[PBEsol] HfZr3N4 (Pm-3m): D_calc = 9.028 g/cm³, average nearest-neighbor distance = 2.269 Å, unit-cell edge length a = 4.538 Å, Zr-site bond length averaged over the 6 nearest neighbours = 2.269 Å
[PBE] Ti2YScO6 (P3m1): D_calc = 4.918 g/cm³, average nearest-neighbor distance = 2.152 Å, unit-cell edge length a = 3.547 Å, unit-cell edge length c = 10.09 Å, average distance from the Ti site to its first coordination shell = 2.133 Å
[r2SCAN] B1 sodium iodide: D_calc = 3.718 g/cm³, average nearest-neighbor distance = 3.223 Å, unit-cell edge length a = 6.446 Å, Na-site bond length averaged over the 6 nearest neighbours = 3.223 Å [experiment: density 3.67 g/cm³ (undoped), a = 6.46 Å (300 K)]
[PBEsol] Lu4Bi3P (Pm-3m): D_calc = 10.54 g/cm³, average nearest-neighbor distance = 2.990 Å, unit-cell edge length a = 5.980 Å, Bi-site bond length averaged over the 6 nearest neighbours = 2.990 Å
[PBEsol] ordered Hf0.5Zr0.5SnO4 (Pm): D_calc = 4.701 g/cm³, average nearest-neighbor distance = 1.982 Å, unit-cell edge length a = 5.981 Å, cell parameter along the b axis = 3.939 Å, unit-cell edge length c = 9.524 Å, ∠(a, c) of the conventional cell = 90.00 °
[PBE] SbAuS3 (C2/c): D_calc = 5.834 g/cm³, average nearest-neighbor distance = 2.448 Å, unit-cell edge length a = 5.501 Å, cell parameter along the b axis = 11.69 Å, unit-cell edge length c = 7.565 Å, ∠(a, c) of the conventional cell = 103.8 °
[PBEsol] TaV2C2Si (P3m1): D_calc = 8.312 g/cm³, average nearest-neighbor distance = 2.148 Å, unit-cell edge length a = 2.998 Å, unit-cell edge length c = 17.19 Å, average distance from the V site to its first coordination shell = 2.054 Å
[LDA] ordered Ba0.5Ca0.5ZrO3 (Amm2): D_calc = 5.388 g/cm³, average nearest-neighbor distance = 2.134 Å, unit-cell edge length a = 8.205 Å, cell parameter along the b axis = 5.795 Å, unit-cell edge length c = 5.909 Å, Ca-site bond length averaged over the 11 nearest neighbours = 2.852 Å
[PBE] L12 Pd3Au: D_calc = 13.46 g/cm³, average nearest-neighbor distance = 2.824 Å, unit-cell edge length a = 3.993 Å, Au-site bond length averaged over the 12 nearest neighbours = 2.824 Å
[PBEsol] Hf2ZrC3 (P-3m1): D_calc = 10.82 g/cm³, average nearest-neighbor distance = 2.309 Å, unit-cell edge length a = 3.272 Å, unit-cell edge length c = 8.013 Å, Zr-site bond length averaged over the 6 nearest neighbours = 2.328 Å
[r2SCAN] V6BC3 (Amm2): D_calc = 6.320 g/cm³, average nearest-neighbor distance = 2.086 Å, unit-cell edge length a = 2.973 Å, cell parameter along the b axis = 8.029 Å, unit-cell edge length c = 7.759 Å, average distance from the V site to its first coordination shell = 2.308 Å
[PBEsol] PtIr2CoSi4 (Pm): D_calc = 11.38 g/cm³, average nearest-neighbor distance = 2.354 Å, unit-cell edge length a = 5.375 Å, cell parameter along the b axis = 3.350 Å, unit-cell edge length c = 6.083 Å, ∠(a, c) of the conventional cell = 90.08 °
[PBE] Cu3Zn2Al (P4/mmm): D_calc = 7.403 g/cm³, average nearest-neighbor distance = 2.561 Å, unit-cell edge length a = 2.981 Å, unit-cell edge length c = 8.792 Å, average distance from the Cu site to its first coordination shell = 2.725 Å
[PBEsol] CsCl-type potassium bromide: D_calc = 3.279 g/cm³, average nearest-neighbor distance = 3.395 Å, unit-cell edge length a = 3.921 Å, shortest K nearest-neighbor distance = 3.395 Å [experiment: KBr (cubic, Fm-3m): density 2.749 g/cm³ (298 K)]
[PBEsol] Cr4VN5 (R-3m): D_calc = 6.473 g/cm³, average nearest-neighbor distance = 2.025 Å, unit-cell edge length a = 2.906 Å, unit-cell edge length c = 34.61 Å, Cr-site bond length averaged over the 6 nearest neighbours = 2.035 Å
[r2SCAN] ordered Mg0.25Cd0.25Hg0.5Te (Pmm2): D_calc = 6.216 g/cm³, average nearest-neighbor distance = 2.819 Å, unit-cell edge length a = 4.641 Å, cell parameter along the b axis = 9.272 Å, unit-cell edge length c = 6.507 Å, Te-site bond length averaged over the 4 nearest neighbours = 2.833 Å
[PBEsol] ordered Hf0.25Zr0.75Si (Pm): D_calc = 6.832 g/cm³, average nearest-neighbor distance = 2.585 Å, unit-cell edge length a = 5.259 Å, cell parameter along the b axis = 3.772 Å, unit-cell edge length c = 6.918 Å, ∠(a, c) of the conventional cell = 90.08 °
[PBEsol] Ba2TiPbO6 (P4mm): D_calc = 7.237 g/cm³, average nearest-neighbor distance = 2.141 Å, unit-cell edge length a = 5.799 Å, unit-cell edge length c = 4.269 Å, Pb-site bond length averaged over the 6 nearest neighbours = 2.152 Å
[PBEsol] SnOS (P213): D_calc = 5.893 g/cm³, average nearest-neighbor distance = 2.296 Å, unit-cell edge length a = 5.728 Å, Sn-site bond length averaged over the 3 nearest neighbours = 2.116 Å [experiment: SnOS (phase not stated): density 5.31 g/cm³ (experimental, not X-ray)]
[PBE] NiAs-type titanium monoarsenide (P63/mmc): D_calc = 5.738 g/cm³, average nearest-neighbor distance = 2.610 Å, unit-cell edge length a = 3.661 Å, unit-cell edge length c = 6.123 Å, Ti-site bond length averaged over the 8 nearest neighbours = 2.723 Å [experiment: a = 3.64, c = 6.15 Å (β, NiAs type)]
[PBE+D3(BJ)] PtPb2 (P-3m1): D_calc = 13.07 g/cm³, average nearest-neighbor distance = 2.796 Å, unit-cell edge length a = 3.835 Å, unit-cell edge length c = 6.077 Å, Pb-site bond length averaged over the 3 nearest neighbours = 2.796 Å
[PBE] ordered Nb0.5Ta0.5Co (P4/mmm): D_calc = 11.14 g/cm³, average nearest-neighbor distance = 2.659 Å, unit-cell edge length a = 3.077 Å, unit-cell edge length c = 6.169 Å, Nb-site bond length averaged over the 8 nearest neighbours = 2.682 Å
[PBEsol] DyRhIn5 (P4/mmm): D_calc = 8.956 g/cm³, average nearest-neighbor distance = 2.861 Å, unit-cell edge length a = 4.584 Å, unit-cell edge length c = 7.408 Å, Dy-site bond length averaged over the 12 nearest neighbours = 3.209 Å [experiment: a = 4.591, c = 7.394 Å (single crystal, single-crystal X-ray diffraction)]
[PBEsol] aurous bromide (AuBr) (F-43m): D_calc = 7.983 g/cm³, average nearest-neighbor distance = 2.654 Å, unit-cell edge length a = 6.130 Å, Au-site bond length averaged over the 4 nearest neighbours = 2.654 Å [experiment: AuBr (phase not stated): density 7.9 g/cm³]